GGA-PBE predicts that the (11-20) face of wurtzite cadmium sulphide (6.3 Å thick film) has a γ_surf of 0.34 J/m^2. MACE-MPA-0 (machine-learned potential) gives Be3Zn3Se3TeS2 (space group P31m) an isotropic shear modulus μ (Hill approximation) of 33.78 GPa, a Young's modulus (Voigt–Reuss–Hill average) of 86.63 GPa, a largest normal-mode wavenumber at the simulation cell's Brillouin-zone center of 484.3 cm⁻¹, an isotropic Poisson ratio (VRH) of 0.282, a polycrystalline longitudinal sound velocity of 5.018 km/s and a S-wave velocity of the polycrystalline material of 2.763 km/s. GGA-PBEsol gives HfZrGe2O8 (space group I-4) (remark: doubtful: it includes the strain energy of another functional's geometry) a formation energy per atom of -2.69 eV atom⁻¹. GGA-PBEsol predicts that a sheet of ZrSnS4 (space group P2/m) (1 layer) has an IP of 6.53 eV. In experiments on bulk Pd (Fm-3m), the band gap is 0 eV (a metal, no gap). DFT-LDA gives the (111) face of fcc palladium (8.9 Å thick film) a calculated energy gap of 0.00 eV. PET-MAD-S 1.6 (machine-learned potential) gives the magnesium mercury indium sulfide MgHgIn4S8 (space group F-43m) a volume of 22.9 Å³ per atom. PBE+D3(BJ) predicts that a freestanding sheet of ordered InTe0.5S0.5 has a mixing energy relative to isostructural InS and InTe sheets of 4.806 meV per atom. rev-vdW-DF2 gives Nb3Se5S (space group Cm) a formation energy per atom of -0.92 eV atom⁻¹. GGA-PBEsol predicts that Ni2MnGa intermetallic (space group I4/mmm) has a volume of 11.6 Å³ per atom. PET-OMat-S (machine-learned potential) gives CoCuSi2 (space group Pmc21) (remark: doubtful: it relaxed to a cell whose proportions differ from the given one's by over 8%) a volume of 12.6 Å³ per atom. LAK predicts that HfNbZr4Ti2Si8 (space group Pm) has a density of states N(E) averaged over approximately E_F ± 0.4 eV of 0.332 states/eV per atom. WC predicts that the (11-20) surface of CaBe2CS (space group P3m1) (3.4 Å film) has an IP of 2.75 eV. Measurements on SnSSe (alloy, P-3m1) find a band gap of 1.59 eV (nanostructure, diffuse reflectance). r²SCAN+D3(BJ) gives Al substituting for Sn in SnSSe (space group P21/m) (25% Al) a calculated max. energy gap near E_F of 0.845 eV and a calculated E_LUMO − E_HOMO of 0.000 eV. r²SCAN gives α-Zr (space group P63/mmc) a density of states N(E) averaged over approximately E_F ± 0.2 eV of 0.850 states/eV per atom and a mean Fermi speed of 3.750 10⁵ m/s. PET-OMAD-S (machine-learned potential) predicts that Cd2MgSeTe2 (space group P3m1) has a volume of 31.6 Å³ per atom. SevenNet-0 (machine-learned potential) gives YFeNi3Pt intermetallic (space group P-6m2) a c44 of 47.06 GPa, a largest normal-mode wavenumber at the simulation cell's Brillouin-zone center of 288.9 cm⁻¹, an isotropic Poisson ratio (VRH) of 0.348, a polycrystalline longitudinal sound velocity of 4.796 km/s, a S-wave velocity of the polycrystalline material of 2.313 km/s and a Debye temperature from elastic wave velocities of 314.7 K. GGA-PBEsol gives the (010) face of yttrium manganese aluminum antimonide Y2Mn2AlSb (space group Amm2) (7.9 Å thick film) a γ_surf of 1.22 J/m^2. DFT-LDA gives a neutral vacancy on the tin sublattice in barium titanium tin oxide Ba2TiSnO6 (space group Fm-3m) (supercell of 40 atoms) (remark: doubtful: the moment doesn't fit the electron count, so bands are partly filled on this k-mesh) a total spin magnetic moment of the cell of 3.333 μ_B and a maximum local spin moment of 0.348 μ_B. PBE+D3(BJ) predicts that the magnesium zinc chloride Mg2ZnCl6 (space group C2/m) has a conduction-band effective mass of 0.52 m₀. GGA-PBE predicts that BiSbSeTe2 (space group Cm) has a volume of 33.7 Å³ per atom. MACE-MPA-0 (machine-learned potential) predicts that a neutral Al vacancy (site 1 of 2) in Al4Zr2C5 (space group R-3m) (44-atom cell, from the pure elements) has a formation enthalpy of 4.16 eV. GGA-PBEsol predicts that the (111) surface of Ta3Cu (space group Pm-3m) (4.6 Å film) has an average distance from each atom to its closest neighbor of 2.721 angstrom, a slab thickness d between the centres of the outermost atoms of 2.291 angstrom and a smallest interatomic separation of 2.712 angstrom. MACE-MPA-0 (machine-learned potential) gives a neutral vacancy on the nitrogen sublattice (next to 3 Si) in ordered Ge0.5Si2.5N4 (space group I-4) (28-atom supercell, referenced to the pure elements) a formation enthalpy of 4.32 eV. GGA-PBEsol predicts that the yttrium scandium indium nitride Y3ScIn2N6 (space group Pmmm) has a volume of 13.3 Å³ per atom. rev-vdW-DF2 predicts that the platinum nickel sulfide PtNiS2 (space group R3m) has a density of states N(E) averaged over approximately E_F ± 0.4 eV of 0.564 states/eV per atom. GGA-PBEsol predicts that chalcopyrite BeSnP2 has a volume of 19.5 Å³ per atom. HSE predicts that Sn2Pb6Se5S3 (space group Pm) has a calculated energy gap of 0.29 eV. r²SCAN gives V substituting for Sn (site 1 of 2) in Sn3GeO8 (space group C2/m) (1 in 12) a total spin magnetic moment of the cell of 1 μ_B and a maximum local spin moment of 0.821 μ_B. rev-vdW-DF2 predicts that the (11-20) face of PdTeSe (space group P3m1) (3.9 Å thick film) has a γ_surf of 0.66 J/m^2. SCAN predicts that the sodium silver lithium sulfide NaAgLi2S2 (space group P-4m2) (remark: doubtful: it includes the strain energy of another functional's geometry) has an enthalpy of mixing ΔH_mix from the F-43m end members NaLiS and AgLiS of 4.984 meV per atom. PET-MAD-S 1.6 (machine-learned potential) gives the zirconium tantalum tungsten silicide ZrTaW2Si8 (space group C222) a K_0 of 167 GPa. GGA-PBE predicts that the (11-20) surface of HgZnTe2 (space group R3m) (4.4 Å film) has an IP of 5.04 eV.